Calculated properties

Niobium-site zirconium (ZrNb) in NbAs (niobium monoarsenide) (I4$_{1}$md) (5.56% Zr) was studied in GGA-PBE, where its a-axis length equals 3.478 Å, its lattice constant c equals 11.81 Å, its ⟨d$_{NN}$⟩ (dopant site, 6-fold coordination) equals 2.683 Å and its per-atom volume change ΔV/V$_{0}$ equals 0.833 %.

Within PBE+D3(BJ), oxygen-site nitrogen (NO) in ZrO$_{2}$ (zirconium oxide) (P$\bar{3}$m1) (5.56% N) is found to have a cell spin magnetic moment of 0.999 μB and a max. atomic spin moment m$_{s}$ of 0.486 μB.

Within GGA-PBEsol, neutral yttrium on the scandium site (YSc) in YSc$_{2}$Al$_{3}$N$_{6}$ (C2/m) (36-atom cell, from the pure elements) is found to have a formation energy of 1.2 eV.

Within SCAN, a sheet of Ge4S2SeTe (Cm) (1 layer) (remark: doubtful) is found to have an ionization potential (IP) of 4.7 eV.

Within PET-OMat-S (machine-learned potential), ordered Sc$_{0.6}$In$_{0.2}$Al$_{0.2}$N (Imm2) is found to have an atomic volume of 11 Å3/atom.

A slab cut parallel to the (110) plane of Al (aluminium) (about 10 Å thick, with Cu for the outermost Al) was studied in r²SCAN, where its vacuum work function equals 4.3 eV.

A (11$\bar{2}$0)-oriented surface of WSiC$_{2}$ (P3m1) (4.6 Å film) was studied in GGA-PBEsol, where its ionization potential (IP) equals 4.9 eV.

A (110)-oriented surface of CoAgAl$_{2}$ (P4mm) (9.0 Å film) was studied in GGA-PBE (remark: doubtful: it includes the strain energy of another functional's geometry), where its E$_{surf}$ equals 1.0 J/m^2.

Tungsten-site indium (InW) (site 2 of 2) in ordered W$_{0.75}$Mo$_{0.25}$S$_{2}$ (P$\bar{6}$m2) (1 in 12) was studied in r2SCAN+D3(BJ) (remark: doubtful), where its cell spin magnetic moment equals 0.004 μB and its max. atomic spin moment m$_{s}$ equals 0.001 μB.

Mg$_{6}$CuSb (Amm2) was studied in r2SCAN+SOC, where its density of states within about 0.4 eV of the Fermi energy equals 0.304 states/eV per atom.

Within GGA-PBEsol, the neutral silicon self-interstitial (Si$_{\mathrm{i}}$) in Pb$_{6}$SiO$_{8}$ (P6$_{3}$mc) (30-atom cell) is found to have a theoretical max. energy gap near E$_{F}$ of 0.693 eV and a theoretical electronic gap between occupied and empty levels of 0.404 eV.

Antimony-site silicon (SiSb) in a sheet of BiSbTe$_{3}$ (under +0.8% of biaxial strain in its plane, 25% Si) was studied in GGA-PBEsol, where its geometric thickness (center to center of the outermost atoms) equals 7.341 Å, its ⟨d$_{NN}$⟩ (dopant site, 6-fold coordination) equals 2.857 Å and its relative variation of the area per atom equals 0.000 %.

Sc$_{4}$Al$_{3}$Ru (Im$\bar{3}$m) was studied in GGA-PBEsol, where its D$_{calc}$ equals 4.174 g/cm³, its mean nearest-neighbour (NN) spacing equals 2.859 Å, its a-axis length equals 6.603 Å, its Ru–neighbour distance averaged over the 8 closest atoms equals 2.859 Å and its Al–neighbour distance averaged over the 8 closest atoms equals 2.859 Å.

Zn2STe (R3m) was studied in GGA-PBEsol, where its a-axis length equals 4.042 Å and its lattice constant c equals 19.83 Å.

The (100) surface of NbTiO4 (Cmmm) (6.7 Å film) was studied in GGA-PBEsol, where its density of states within about 0.2 eV of the Fermi energy equals 0.481 states/eV per atom.

A slab cut parallel to the (010) plane of Cd$_{2}$SnO$_{4}$ (cadmium orthostannate) (about 10 Å thick) was studied in GGA-PBEsol, where its a-axis length equals 3.194 Å, its unit cell dimension b equals 5.564 Å, its mean nearest-neighbour (NN) spacing equals 2.102 Å and its geometric thickness (center to center of the outermost atoms) equals 8.684 Å.

A 2D sheet of SnPtS$_{2}$Se$_{2}$ (Pm) (2 layers) was studied in HSE06@PBE, where its theoretical E$_{g}$ (direct) equals 1.750 eV.

Within GGA-PBE, neutral silver on the copper site (AgCu) in Mo$_{2}$Ag$_{2}$Cu (I4mm) (25-atom cell) is found to have a density of states within about 0.4 eV of the Fermi energy of 0.750 states/eV per atom.

Fe$_{5}$Rh$_{2}$Pd$_{3}$ (P4/mmm) was studied in PET-OMat-S (machine-learned potential), where its Voigt–Reuss–Hill shear modulus equals 67.45 GPa, its Young's modulus (Voigt–Reuss–Hill average) equals 174.8 GPa, its single-crystal elastic constant C11 equals 242.8 GPa, its single-crystal elastic constant C12 equals 35.36 GPa, its single-crystal elastic constant C13 equals 133.8 GPa and its single-crystal elastic constant C33 equals 230.2 GPa.

A (10$\bar{1}$0)-oriented surface of melonite (nickel ditelluride) (10.0 Å film) was studied in GGA-PBEsol, where its vacuum work function equals 4.8 eV. Measurements on NiTe2 (P-3m1) find a work function of 4.5 eV (single crystal, (0001) face, 300 K, low-energy cutoff in two-photon photoemission).

SnPtS$_{4}$ (C2/m) was studied in rev-vdW-DF2, where its atomic volume equals 21 Å3/atom.

Platinum-site palladium (PdPt) in L11 PtCu (R$\bar{3}$m) (1 in 16) was studied in GGA-PBEsol, where its substitution energy E$_{sub}$ equals 0.1 eV.

Within GGA-PBE, P substituting for O (site 1 of 3) in PbTiO3 (Pmm2) (under +0.75% of biaxial strain in the (100) plane, 1 in 18) (remark: doubtful: it includes the strain energy of another functional's geometry) is found to have a substitution energy E$_{sub}$ of 5.9 eV.

Within GGA-PBEsol, Al5Sb2PAs2 (Cm) is found to have a D$_{calc}$ of 3.753 g/cm³, a mean nearest-neighbour (NN) spacing of 2.469 Å, an a-axis length of 7.128 Å, a unit cell dimension b of 20.61 Å, a lattice constant c of 7.137 Å and a conventional unit-cell parameter β of 109.3 degrees.

Within GGA-PBEsol, a (100)-oriented surface of Ag$_{2}$CeYSe$_{4}$ (C2/m) (12.3 Å film) is found to have an E$_{surf}$ of 0.2 J/m^2.

WC-type niobium mononitride was studied in WC, where its density of states within about 0.4 eV of the Fermi energy equals 0.132 states/eV per atom.

Within SevenNet-l3i5 (machine-learned potential), zinc-site aluminum (AlZn) (site 1 of 2) in CdZn$_{2}$Te$_{3}$ (P6$_{3}$mc) (1 in 12) is found to have a substitution energy E$_{sub}$ of 0.1 eV.

Within GGA-PBE, a 2D sheet of WSSe (R3m) (1 layer) (remark: doubtful: it includes the strain energy of another functional's geometry) is found to have a formation enthalpy of -0.7 eV per atom.

Within rev-vdW-DF2, calcium-site cadmium (CdCa) in Ca$_{2}$Cu$_{6}$P$_{5}$ (Fmmm) (1 in 4) is found to have a density of states within about 0.4 eV of the Fermi energy of 0.250 states/eV per atom.

Within GGA-PBE, a (001)-oriented surface of ordered Si$_{0.5}$Sn$_{0.5}$ (Pmma) (6.0 Å film, hydrogen-capped) is found to have an ionization potential (IP) of 4.9 eV.

Within PBEsol+D3, KH (Fm-3m) is found to have a B$_{0}$ of 14 GPa. Experimentally, it has a bulk modulus of 15.6 GPa (powder, high-pressure X-ray diffraction).

A 2D sheet of ordered InTe$_{0.25}$Se$_{0.25}$S$_{0.5}$ (Cm) (1 layer) was studied in r2SCAN+D4 (remark: doubtful: it includes the strain energy of another functional's geometry), where its formation enthalpy equals -0.6 eV per atom.